First-principles data

Task: estimate the CHGNet 0.3.0 (machine-learned potential) result for PuCoC2 (Amm2) (+1.5% biaxial strain in the (001) plane) (remark: without LO-TO splitting).
Answer: highest Γ-point phonon frequency 1145 cm^-1

Task: estimate the DFT (PBEsol) result for ordered Hg0.5Cd0.5Se0.5Te0.5 (No. 115).
Answer: bulk modulus B_0 46 GPa

Q: What does DFT (PBEsol) give for barium vanadium sulfide (BaVS3) (No. 221)?
A: The total magnetic moment per atom is 0.07 Bohr magnetons per atom.

Q: What does r2SCANh give for tin magnesium oxide (Sn2MgO3) (No. 31) (-1% isotropic strain within the (001) plane)?
A: The strong-absorption edge at α = 10 × 10⁴ cm⁻¹ is 2.416 eV, the reflectance at 589 nm is 21.14 %, the index of refraction at 589 nm is 2.702, the absorption index k at 589 nm is 0.009, the index of refraction at 193 nm is 1.670 and the absorption index k at 193 nm is 0.897.

Task: estimate the rigid-ion Morse (force field) result for normal spinel Mg2SnO4 (Fd-3m).
Answer: volume per atom 11.6 A^3/atom

Q: What does DFT (LDA) give for titanium rhenium silicide (Ti3Re4Si) (No. 47)?
A: The mean density of states in a window of roughly ±0.2 eV centred on E_F is 0.828 states/eV per atom.

Q: What does rVV10 give for C2H7ClN4O5 (No. 14)?
A: The volume per atom is 9.3 A^3/atom.

Task: estimate the rVV10 result for intermetallic Ir2CoPt (No. 99) (spin-parallel state).
Answer: mean density of states in a window of roughly ±0.4 eV centred on E_F 1.269 states/eV per atom, spin polarization near the Fermi level -15.54 % and largest atomic spin magnetic moment 1.581 μ_B

Q: What does HLE17 give for CrSCl (P3m1) (at 2 GPa)?
A: The total magnetic moment per atom is 1.00 Bohr magnetons per atom.

Q: What does v2-sregTM give for intermetallic ZrIr2Au (No. 123) (+2% [001] uniaxial strain, lateral dimensions fixed)?
A: The calculated energy band gap is 0.00 eV.

Task: estimate the PET-OMAD-S+D3(BJ) (machine-learned potential) result for WMo2S2Se4 (No. 8) (-2.4% isotropic strain within the (001) plane).
Answer: volume per atom 17.4 A^3/atom

Q: What does hybrid DFT (HSE06) give for intermetallic TiPdNiAl (No. 187)?
A: The mean density of states in a window of roughly ±0.2 eV centred on E_F is 0.490 states/eV per atom.

Task: estimate the DFT (PBEsol) result for ordered La4WTe2Se0.5S0.5 (No. 12).
Answer: elastic Debye temperature θ_D 209.5 K

Q: What does hybrid DFT (HSE06) give for YGaAl2N4 (C2/m)?
A: The calculated E_g (direct) is 3.122 eV.

Q: What does r2SCAN+D3(BJ) give for Ta4SeS11 (Pm) (-1% biaxial strain in the (010) plane)?
A: The strain energy E_s is 1.759 meV atom⁻¹ and the mean biaxial stress (tension positive) is -1.441 GPa.

Q: What does hybrid DFT (HSE06) give for MnP-type NiSi (No. 62) (+6.75% shear, axes [001] and [010])?
A: The calculated energy band gap is 0.00 eV.
In experiments on unstrained NiSi (Pnma), the band gap is 0 eV (a metal, no gap).